Calculated properties

ordered HgSe0.8Te0.2 (I-4m2) by PBEsol => ΔH_f -0.2 eV atom⁻¹
HgHfCO (P3m1) by HSE06@PBE => theoretical VBM–CBM gap 1.0 eV
BaCd2P2 (P-3m1) by HSE06 => theoretical lowest direct bandgap 1.214 eV; vs experiment: band gap 1.46 eV (powder, photoluminescence)
MoReSe4, sheet, lattice parameters set to MoReS4 values by PBEsol => workfunction 4.3 eV
Zr11VO24 (Pmm2), under biaxial strain of +1% in the (001) plane by HSEsol => theoretical VBM–CBM gap 2.9 eV
B2 AlPd (Pm-3m), -0.8% uniaxial strain along [110] by r²SCAN => electronic DOS in a window of about ±0.2 eV centered on the Fermi energy 0.296 states/eV per atom
WSeTe, sheet, +1.5% biaxial strain in its plane by r²SCAN (remark: doubtful) => valence band maximum below the vacuum level 4.8 eV
ordered GaP0.2As0.8 (I-4m2) by PET-MAD-S 1.6 (machine-learned potential) => wavenumber of the lowest-lying optical phonon at the Brillouin zone centre (negative if imaginary) 62.40 cm-1
RbAuSe (Cmcm), +2.4% biaxial strain in the (100) plane, other dimensions held by PET-OMat-S (machine-learned potential) (remark: doubtful: it relaxed to a cell whose proportions differ from the given one's by over 8%) => strain energy 3.045 meV/atom, mean biaxial stress (tension positive) 0.497 GPa
BaSi (Cmcm), under biaxial strain of -1.5% in the (001) plane by PBEsol => strain energy 3.328 meV/atom, mean biaxial stress (tension positive) -1.250 GPa
HfNb2CN2 (P3m1) by r²SCAN => ΔH_f -1.2 eV atom⁻¹
CdHgSSe (P3m1), uniaxial strain ∥ [11-20]: +1.5% by Stillinger-Weber (force field) => strain energy 1.382 meV/atom, uniaxial stress (tension positive) 1.116 GPa